Q: What does PBEsol+DMFT give for FeOsAl₄ (Pmc2₁, orthorhombic)?
A: The calculated band gap is 0.00 eV.

Task: estimate the GGA-PBEsol result for Ca₂RuRhO₆ (C2/m, monoclinic).
Answer: calculated band gap 0.00 eV

Q: What does r²SCAN give for the (11-20) surface of RhCoPt2 (R-3m) (9.4 Å film)?
A: The calculated band gap is 0.00 eV.

Task: estimate the rev-vdW-DF2 result for a sheet of BiIn3Sb2Te9 (Cm) (2 layers).
Answer: calculated band gap 0.19 eV

Task: estimate the optB88-vdW result for the (001) facet of TiPd₂ (I4/mmm, tetragonal) (17.2 Å film).
Answer: calculated band gap 0.00 eV

Q: What does HSE give for Ga₆NSb₂PAs₂ (Pm, monoclinic)?
A: The calculated band gap is 0.00 eV.

Task: estimate the GGA-PBEsol result for the (010) surface of RbK2SnSb3 (Cm) (8.6 Å film) (remark: doubtful: the gap is so narrow that the bands may be crossed or inverted).
Answer: calculated band gap 0.10 eV

Task: estimate the GGA-PBEsol result for the (100) facet of BaPtPdIn₂ (P4/nmm, tetragonal) (4.7 Å film).
Answer: calculated band gap 0.00 eV

Task: estimate the HISS result for ScTi₂Ga₄ (I4/mmm, tetragonal).
Answer: calculated band gap 0.00 eV

Q: What does HISS give for the (100) surface of Au2In2Bi (Cmc21) (6.4 Å film)?
A: The calculated band gap is 0.00 eV.

Task: estimate the B3LYP result for Tl₃PO₄ (P6₃, hexagonal).
Answer: calculated band gap 4.04 eV

Task: estimate the HSE result for InAl4P3As2 (Imm2).
Answer: calculated band gap 2.21 eV

Measurements on bulk TaPt (phase not stated) find a band gap of 0 eV (a metal, no gap).
Task: estimate the DFT-LDA result for the (101) facet of TaPt (P4/mmm, tetragonal) (18.4 Å film).
Answer: calculated band gap 0.00 eV

In experiments on bulk IrGe (Pnma), the band gap is 0 eV (a metal, no gap).
Q: What does SOGGA give for the (100) facet of IrGe (Pnma, orthorhombic) (13.9 Å film)?
A: The calculated band gap is 0.00 eV.

Q: What does r²SCAN give for a film, in (110) orientation, of Sc₂ZnGa (about 9 Å thick, with In for the outermost Ga)?
A: The calculated band gap is 0.00 eV.

Task: estimate the HSE result for Zr₃TiVN₅ (Imm2, orthorhombic) (remark: not the ground state).
Answer: calculated band gap 0.00 eV

Q: What does WC give for La₂YGa₃N₆ (C2, monoclinic)?
A: The calculated band gap is 2.53 eV.

Task: estimate the HSE06+D3(BJ) result for Ta₂CSe₂ (C2/m, monoclinic).
Answer: calculated band gap 0.00 eV

Task: estimate the HSE result for the (100) facet of Pd₅In₂Ge (Pbam, orthorhombic) (14.0 Å film).
Answer: calculated band gap 0.00 eV

Q: What does GW (G0W0@r2SCAN) give for the (0001) facet of Li₃As (P6₃/mmc, hexagonal) (15.6 Å film)?
A: The calculated band gap is 2.08 eV.

Q: What does r²SCAN give for Zr₄NS (I4₁md, tetragonal)?
A: The calculated band gap is 0.00 eV.

Q: What does r2SCAN+rVV10 give for the (100) facet of K₃VO₄ (I4̄2m, tetragonal) (11.1 Å film)?
A: The calculated band gap is 3.71 eV.

Task: estimate the HISS+SOC result for the (100) surface of NaAlI4 (I-4) (14.3 Å film).
Answer: calculated band gap 5.09 eV

Task: estimate the HSE result for Ba₂Sr₂N₂FBr (P2/m, monoclinic).
Answer: calculated band gap 2.29 eV